{"compound": "VRh", "space_group": "Cmmm", "system": "+1.5% biaxial strain parallel to (100)", "method": "HSE", "calculated bandgap energy [eV]": 0.00}
{"compound": "NaZn2GaO4", "space_group": "I-42m", "method": "RPA@r2SCAN", "remark": "doubtful: the k-mesh, or the interpolation on it, may be too coarse", "E_form [eV per atom]": -1.89}
{"compound": "CoPdAg2In", "space_group": "P3m1", "method": "AM05", "DOS near E_F (about ±0.2 eV) [states/eV per atom]": 1.270, "spin polarisation near the Fermi level [%]": -69.77, "maximum local spin moment [μB]": 1.818}
{"compound": "CuNi5B6", "space_group": "Cm", "method": "r2SCAN+rVV10", "mean atomic volume [Å^3/atom]": 8.7}
{"compound": "Au10SnGe", "space_group": "P-1", "method": "GGA-PBEsol", "remark": "doubtful: the k-mesh, or the interpolation on it, may be too coarse", "cell parameter a [Å]": 5.104, "b [Å]": 6.573, "c-axis lattice parameter [Å]": 7.130}
{"compound": "GaAl4N2As3", "space_group": "R3m", "system": "+1.5% biaxial strain parallel to (0001)", "method": "r²SCAN", "cell parameter a [Å]": 3.703, "c-axis lattice parameter [Å]": 45.18, "volumetric mass density [g cm⁻³]": 3.997, "mean nearest-neighbour (NN) spacing [Å]": 2.162, "smallest first-neighbour distance of nitrogen [Å]": 1.867, "maximum distance from N to its first-shell neighbors [Å]": 2.192}
{"compound": "InSbS3", "space_group": "C2/m", "system": "+1% (100) biaxial strain, out-of-plane dimension fixed", "method": "LDA", "strain energy per atom [meV/atom]": 1.851, "mean in-plane stress (negative in compression) [GPa]": 1.236}
{"compound": "1T-titanium(IV) selenide", "space_group": "P-3m1", "method": "r2SCAN+D3(BJ)", "mean atomic volume [Å^3/atom]": 21.8, "experimental value": "volume 21.60 Å³/atom (diffraction)"}
{"compound": "AgYSn2", "space_group": "P4/mmm", "system": "constrained to the MgYSn2 lattice", "method": "SCAN", "remark": "doubtful", "avg. Fermi velocity v_F [10⁵ m/s]": 6.913}
{"compound": "MgScNO", "space_group": "P4/mmm", "system": "at 10 GPa", "method": "LDA", "calculated bandgap energy [eV]": 0.61}
{"compound": "Ni9CdIn2", "space_group": "P-3m1", "system": "constrained to the Pt9CdIn2 lattice", "method": "MACE-MPA-0 (machine-learned potential)", "remark": "without LO-TO splitting", "highest phonon wavenumber at q = 0 (without LO–TO splitting) [cm-1]": 127}
{"compound": "SrLaPSe", "space_group": "R3m", "method": "vdW-DF2", "mean atomic volume [Å^3/atom]": 31.5}
{"compound": "MoNiGe", "space_group": "Imma", "method": "PET-OMat-S (machine-learned potential)", "remark": "without LO-TO splitting", "highest phonon wavenumber at q = 0 (without LO–TO splitting) [cm-1]": 404}
{"compound": "Ta2NbOs3Rh6", "space_group": "C2/m", "method": "LAK", "remark": "doubtful: it includes the strain energy of another functional's geometry", "E_form [eV per atom]": -0.37}
{"compound": "RhPt2", "space_group": "P-3m1", "method": "r²SCAN", "mean atomic volume [Å^3/atom]": 14.8}
{"compound": "Al5N3O3", "space_group": "Pmm2", "method": "GGA-PBEsol", "remark": "doubtful", "harmonic mean of the directional hole effective masses [m0]": 2.375}
{"compound": "CsCdBiBr6", "space_group": "P312", "method": "SOGGA", "bulk elastic modulus [GPa]": 12}
{"compound": "CaAgSi3", "space_group": "I4mm", "method": "PET-MAD-S 1.6 (machine-learned potential)", "arithmetic mean of the Voigt and Reuss shear moduli [GPa]": 20.83, "polycrystalline Young's modulus (Hill) [GPa]": 57.42, "single-crystal elastic constant C11 [GPa]": 94.27, "single-crystal elastic constant C12 [GPa]": 75.95, "single-crystal elastic constant C13 [GPa]": 60.20, "single-crystal elastic constant C33 [GPa]": 131.2}
{"compound": "B5N3P2", "space_group": "Imm2", "method": "PET-OMAD-S (machine-learned potential)", "remark": "without LO-TO splitting", "highest phonon wavenumber at q = 0 (without LO–TO splitting) [cm-1]": 1040}
{"compound": "CuAg3", "space_group": "Pm-3m", "system": "constrained to the PdAg3 lattice", "method": "GGA-PBEsol", "remark": "doubtful", "avg. Fermi velocity v_F [10⁵ m/s]": 9.725}
{"compound": "FeGa", "space_group": "Cmcm", "method": "HSE12", "remark": "not the ground state", "calculated bandgap energy [eV]": 0.00}
{"compound": "In4AlGaN6", "space_group": "Pm", "system": "+2% strain applied along the [100] axis", "method": "HSE", "maximum distance from N to its first-shell neighbors [Å]": 2.200, "⟨ε_⊥⟩ [%]": -0.573}
{"compound": "MgCd3S2Se2", "space_group": "Fmm2", "method": "LDA", "mean atomic volume [Å^3/atom]": 25.5}
{"compound": "BaCuSn3", "space_group": "I4mm", "method": "r²SCAN", "frequency of the lowest Γ-point optical mode (negative values denote imaginary frequencies) [cm-1]": 67.83}
{"compound": "MgTiZn", "space_group": "P4/nmm", "method": "MACE-MPA-0 (machine-learned potential)", "remark": "doubtful: it relaxed to a cell whose proportions differ from the given one's by over 8%", "single-crystal elastic constant C44 [GPa]": 53.22, "Poisson's ratio (Hill)": 0.362, "speed of sound (longitudinal, polycrystalline) [km/s]": 4.593, "isotropic aggregate V_S [km/s]": 2.136, "Debye temperature Θ_D from the average sound velocity [K]": 275.5}
{"compound": "Ra2ZrSnO6", "space_group": "Fm-3m", "system": "+2% (001) biaxial strain, out-of-plane dimension fixed", "method": "GGA-PBEsol", "strain energy per atom [meV/atom]": 12.76, "mean in-plane stress (negative in compression) [GPa]": 6.580}
{"compound": "CSi3", "space_group": "R3m", "method": "mTASK", "calculated bandgap energy [eV]": 0.00}
{"compound": "LiAgGa2Se4", "space_group": "I-42m", "method": "PET-OMAD-S+D3(BJ) (machine-learned potential)", "arithmetic mean of the Voigt and Reuss shear moduli [GPa]": 16.44, "polycrystalline Young's modulus (Hill) [GPa]": 44.57, "single-crystal elastic constant C11 [GPa]": 65.50, "single-crystal elastic constant C12 [GPa]": 48.74, "single-crystal elastic constant C13 [GPa]": 41.39, "single-crystal elastic constant C33 [GPa]": 69.62}
{"compound": "Sc3P2Se", "space_group": "Immm", "system": "constrained to the Sc3As2Se lattice", "method": "HSE", "DOS near E_F (about ±0.2 eV) [states/eV per atom]": 0.257}
{"compound": "half-Heusler ZrCoAs", "system": "+2.4% biaxial strain parallel to (001)", "method": "HSE", "calculated bandgap energy [eV]": 1.68}
{"compound": "SnTe", "space_group": "Cmc21", "method": "SG4", "remark": "doubtful: it includes the strain energy of another functional's geometry", "E_form [eV per atom]": -0.26, "experimental value": "SnTe (cubic, Fm-3m): formation enthalpy -61.1 kJ/mol"}
{"compound": "In4Al3As2Sb5", "space_group": "R3m", "system": "+1% strain applied along the [0001] axis", "method": "HISS", "calculated bandgap energy [eV]": 0.44}